First-principles data

[PET-OMat-S+D3(BJ) (machine-learned potential)] 4H-ZnS (P63mc), +1.6% biaxial strain in the (0001) plane: volume = 19.9 Å^3/atom; vs measured: unstrained ZnS (4-layer polytype, P63mc): volume 19.81 Å³/atom (diffraction)